Rb2CsNbO4 [I-42m] by DFT-PBEsol (remark: without LO-TO splitting) => highest Γ-point phonon frequency 798 cm^-1
Al2Cu2IrPtTi2 [P-4m2, tetragonal] by SevenNet-0 (machine-learned potential) (remark: doubtful: it relaxed to a cell whose proportions differ from the given one's by over 8%; without LO-TO splitting) => highest Γ-point phonon frequency 265 cm^-1
SnLiCsBr4Cl2 [C2, monoclinic], biaxial ε_∥ = -1%, (001) plane by DFT-PBEsol (remark: without LO-TO splitting) => highest Γ-point phonon frequency 295 cm^-1
Cd2Si2PSb3 [C2, monoclinic] by DFT-r2SCAN (remark: without LO-TO splitting) => highest Γ-point phonon frequency 428 cm^-1
ordered InAs0.875Sb0.125 [P-4m2, tetragonal] by GFN1-xTB (tight binding) (remark: without LO-TO splitting) => highest Γ-point phonon frequency 228 cm^-1
GaIn3P2Sb2 [C2, monoclinic], biaxial ε_∥ = +3%, (100) plane by MACE-MPA-0 (machine-learned potential) (remark: without LO-TO splitting) => highest Γ-point phonon frequency 305 cm^-1
tetragonal HfSrO3 [I4/mcm, tetragonal], biaxial ε_∥ = +2%, (001) plane by DFT-r2SCAN (remark: without LO-TO splitting) => highest Γ-point phonon frequency 822 cm^-1
LiCuPt2 [Pmmm, orthorhombic] by DFT-PBEsol (remark: without LO-TO splitting) => highest Γ-point phonon frequency 444 cm^-1
Nb2C [P-3m1, trigonal], uniaxially strained by -3.6% along [0001], zero transverse strain by DFT-HSE06 (remark: without LO-TO splitting) => highest Γ-point phonon frequency 667 cm^-1
Cu2ZnSnS4 [I-4], +2.4% biaxial strain in the (001) plane by DFT-r2SCAN (remark: without LO-TO splitting) => highest Γ-point phonon frequency 333 cm^-1 [experiment: unstrained Cu2ZnSnS4 (I-4): highest zone-centre phonon = 352 cm⁻¹ (single crystal, polarised Raman scattering)]
Ti4CN3 [P2/m, monoclinic] by DFT-PBEsol (remark: without LO-TO splitting) => highest Γ-point phonon frequency 746 cm^-1
rutile SnO2 [P42/mnm, tetragonal], uniaxially strained by +1.6% along [110], zero transverse strain by HISS (remark: without LO-TO splitting) => highest Γ-point phonon frequency 797 cm^-1 [experiment: unstrained SnO2 (rutile, P42/mnm): highest zone-centre phonon = 782 cm⁻¹ (single crystal, B2g)]
Mg2IrSi2 [P4/mbm] by DFT-HSE06 (remark: without LO-TO splitting) => highest Γ-point phonon frequency 480 cm^-1
Rh4MnTa3 [I4/mmm, tetragonal] by DFT-PBEsol (remark: without LO-TO splitting) => highest Γ-point phonon frequency 233 cm^-1
ThK2Br6 [P-31m, trigonal] by HSE06+D3(BJ) (remark: without LO-TO splitting) => highest Γ-point phonon frequency 181 cm^-1
BaCu2S2 [I41/amd], -1% biaxial strain in the (001) plane by DFT-r2SCAN (remark: without LO-TO splitting) => highest Γ-point phonon frequency 392 cm^-1